DFT results

With revTPSS, we obtain for the Ga_Si defect in Pd2Si (Fm-3m, No. 225) (1 in 8) a N(E) within ~0.4 eV of EF of 0.448 states/eV per atom.
Calculations on Ge3Si2C (P3m1, No. 156) with GFN1-xTB (tight binding) yield a N(E) within ~0.4 eV of EF of 0.195 states/eV per atom.
With M06-2X, we obtain for W substituting for Cu in CuCNS (P63mc) (1 in 8) (remark: doubtful) a calculated max. energy gap near EF of 3.404 eV. Experiment gives undoped CuCNS (P63mc) a band gap of 3.6 eV.
Calculations on the (100) face of CeIr2Ge2 (P4/nmm, No. 129) (8.4 Å film) with GGA-PBEsol yield a mean distance to the closest neighbouring atom of 2.558 angstrom, a film thickness (nucleus to nucleus) of 6.799 angstrom and a minimum nearest-neighbour distance of 2.431 angstrom.
With r2SCAN+D3(BJ)-ATM, we obtain for the Sn_Ga defect in InGaTe3 (P21/c, No. 14) (1 in 8) a calculated max. energy gap near EF of 0.464 eV and a calculated gap between the highest occupied and lowest unoccupied levels of 0.000 eV.
Calculations on Se substituting for P in Ga6N3P2As (C222) (1 in 4) with GGA-PBEsol yield a substitutional energy of 0.55 eV.
With GGA-PBEsol, we obtain for IrFe6Ru2 (Immm) (remark: doubtful) an average distance d_avg from Fe to the 12 nearest atoms of 2.537 angstrom.
Calculations on the (010) face of RbHS (P21/m, No. 11) (5.0 Å film) with GW (G₀W₀@r2SCAN) (remark: doubtful) yield a calculated band gap of 6.32 eV.
Calculations on EuRu2Si2 (I4/mmm, No. 139) with GGA-PBEsol yield a unit-cell edge length a of 4.164 angstrom, a c-axis lattice parameter of 9.727 angstrom, a calculated density of 8.079 g/cc, a mean distance to the closest neighbouring atom of 2.530 angstrom and an average distance d_avg from Ru to the 4 nearest atoms of 2.362 angstrom.
With GGA-PBEsol, we obtain for Y2ScIn3Se6 (C2/m, No. 12) (remark: doubtful: the gap is so narrow that the bands may be inverted) a harmonic average of the effective mass of holes over crystal directions of 0.183 m0.
With HSE, we obtain for the (110) face of Pd7SnP2 (Fmmm, No. 69) (5.9 Å film) a vacuum work function of 4.53 eV.
Calculations on the neutral H_i defect in Ta5TiC5Si (Cm, No. 8) (36-atom cell) with GGA-PBEsol yield a N(E) within ~0.4 eV of EF of 0.321 states/eV per atom.